Simulation summary

YVO4 [I41/amd] | DD-RSH-CAM with spin-orbit coupling | computed band gap: 6.11 eV; vs measured: band gap 3.8 eV (zircon, single crystal, optical absorption and reflectance)
ferroelectric lithium metaniobate [R3c, rhombohedral] | DFT (r2SCAN) | electronic permittivity by r2SCAN: 4.90; vs measured: electronic permittivity 4.5 (single crystal, at 1060 nm, square of refractive index at 1.06 um)
Cu2CdSiTeS3 [Cm] | hybrid DFT (HSE06) | computed band gap: 1.71 eV
ErPd3Zn2 [P-3m1, trigonal] | DFT (r2SCAN) | volume: 16.0 Å³/atom